r2SCAN+U predicts that hexagonal La2O3 in P-3m1 has a calculated smallest direct gap of 4.35 eV. Experimentally, La2O3 (C-form, Ia-3) has an optical gap of 5.6 eV (film, onset of strong absorption, UV absorption edge).
DFT-HSE06 gives monoclinic K2NaAlO3 in C2/m a calculated smallest direct gap of 4.57 eV.
DFT-HSE06 gives ZnSO4 in F-43m a calculated smallest direct gap of 6.50 eV.
r2SCAN+rVV10 gives olivine-type Ca2SnS4 a calculated smallest direct gap of 2.76 eV.
DFT-HSE06 predicts that monoclinic RbLiZn3O4 in Cm has a calculated smallest direct gap of 3.43 eV.
PBE0 predicts that ScGaO3 in C2/m has a calculated smallest direct gap of 6.06 eV and a calculated density of 4.59 g/cm³.
DFT-HSE06 predicts that rhombohedral ordered K0.8Na0.2Cl in R-3m has a calculated smallest direct gap of 6.52 eV.
DFT-HSE06 predicts that tetragonal Cs3Mg2H7 in I4/mmm has a calculated smallest direct gap of 4.45 eV.
DFT-HSE06 predicts that cubic aluminum fluoride in Pm-3m has a calculated smallest direct gap of 10.95 eV. When AlF3 (R-3c) is measured, the band gap is 11.0 eV (approximate value).
DFT-HSE06 gives beta-copper tetraborate a calculated smallest direct gap of 4.39 eV, a calculated density of 4.08 g/cm³ and a formation energy with respect to competing phases of 34 meV/atom.
DFT-HSE06 predicts that triclinic Li2Ca4Si4O13 in P-1 has a calculated smallest direct gap of 6.29 eV.
DFT-HSE06 gives triclinic (CH7N4)(N2SO2F5) in P-1 a calculated smallest direct gap of 5.12 eV.
DFT-HSE06 gives orthorhombic CePa2O7 in Immm a calculated smallest direct gap of 2.51 eV, a calculated density of 10.12 g/cm³ and a formation energy with respect to competing phases of 178 meV/atom.
r2SCAN+U predicts that monoclinic Sr4Cu2O7 in P21/c has a calculated smallest direct gap of 1.15 eV.
DFT-HSE06 gives tetragonal AuInSe2 in I-42m a calculated smallest direct gap of 2.64 eV.
DFT-HSE06 predicts that orthorhombic Cs2CoPd2S4 in Fmmm has a calculated smallest direct gap of 2.19 eV, a calculated density of 4.57 g/cm³ and a formation energy with respect to competing phases of 60 meV/atom.
DFT-HSE06 predicts that orthorhombic CsCuO in Cmcm has a calculated smallest direct gap of 2.27 eV.
DFT-HSE06 predicts that SrZrN2 in R-3m has a calculated smallest direct gap of 1.73 eV and a calculated band gap in the presence of spin-orbit coupling of 1.15 eV.
DFT-HSE06 predicts that B20 osmium monosilicide has a calculated smallest direct gap of 1.19 eV. As measured, it has a band gap of 0.34 eV (cubic).
r2SCAN+U gives Mg5VO6 in P2/m a calculated smallest direct gap of 2.68 eV.
DFT-HSE06 gives BaSiN2 in Cmce a calculated smallest direct gap of 4.28 eV and a calculated band gap in the presence of spin-orbit coupling of 4.12 eV. In experiments on it, the band gap is 4.1 eV (powder, diffuse reflectance) and the optical gap is 4.1 eV (roughly, at an unstated temperature).
DFT-HSE06 predicts that monoclinic boron diselenide in P21/c has a calculated smallest direct gap of 2.67 eV.
DFT-HSE06 predicts that tetragonal Rb4OBr2 in I4/mmm has a calculated smallest direct gap of 1.71 eV and a calculated band gap in the presence of spin-orbit coupling of 1.71 eV.
DFT-r2SCAN predicts that triclinic sodium orthosilicate in P-1 has a calculated smallest direct gap of 4.10 eV.
DFT-HSE06 predicts that monoclinic potassium perrhenate in P21/c has a calculated smallest direct gap of 5.91 eV.
HSEsol gives trigonal MgCdSeS in P3m1 a calculated smallest direct gap of 2.35 eV, a calculated band gap in the presence of spin-orbit coupling of 2.22 eV, a calculated density of 4.09 g/cm³ and a formation energy with respect to competing phases of 64 meV/atom.
DFT-HSE06 gives tetragonal AgIn3P2Te2 in P-4m2 a calculated smallest direct gap of 0.73 eV.
DFT-HSE06 predicts that CdSc2O4 in Fd-3m has a calculated smallest direct gap of 4.49 eV.
DFT-HSE06 gives rhombohedral RaSrNBr in R-3m a calculated smallest direct gap of 2.31 eV and a calculated band gap in the presence of spin-orbit coupling of 2.10 eV.
HSEsol predicts that rhombohedral ZnAlAsS in R3m has a calculated smallest direct gap of 2.17 eV, a calculated density of 3.95 g/cm³ and a formation energy with respect to competing phases of 5 meV/atom.
DFT-HSE06 predicts that orthorhombic BaCaSi in Pnma has a calculated smallest direct gap of 0.66 eV, a calculated density of 3.43 g/cm³ and a formation energy with respect to competing phases of -42 meV/atom.
r2SCANh predicts that orthorhombic ZrSn2Se4 in Pbam has a calculated smallest direct gap of 1.41 eV, a calculated band gap in the presence of spin-orbit coupling of 1.35 eV, a calculated density of 5.02 g/cm³ and a formation energy with respect to competing phases of 26 meV/atom.